Calculated properties

Crystal, Space group, System, Method, Volume [Å³ per atom], observed
C2Ge2HfSi3, "P3m1, No. 156", pressure: 4 GPa, MACE-MPA-0 (machine-learned potential), 14.6, -
Pt, -, -, DFT-PBEsol, 15.1, volume = 15.09 Å³/atom (diffraction)
Au2CuSn3, "P-3m1, No. 164", under uniaxial strain of -0.75% in the [0001] direction, PET-OMat-S (machine-learned potential), 22.3, -
InSc2N3, P-3m1, -, SevenNet-0 (machine-learned potential), 11.9, -
cubic perovskite O3SrTi, -, (001)-plane biaxial strain: +3%, DFT-PBE, 12.8, unstrained O3SrTi (Pm-3m): volume = 11.91 Å³/atom (diffraction)
CuAu-I ordered InGaAs2, P-4m2, +1.5% biaxial strain in the (001) plane, SevenNet-l3i5 (machine-learned potential), 27.1, -
Fe3B2O6, Pnnm, -, PBE+U, 10.3, -
B2N3Sc, "R32, No. 155", -, r2SCAN+rVV10, 10.7, -
ZnSiN2, P3m1, at 6 GPa, DFT-PBE, 10.4, -
CuPt-type In0.5Ga0.5P, -, -, GFN1-xTB (tight binding), 24.1, -
LaIr3, R-3m, +0.8% biaxial strain in the (0001) plane, DFT-PBEsol, 18.3, -
Zr2TiNiSi4, Pm, -2% uniaxial strain along [010], DFT-PBE, 15.5, -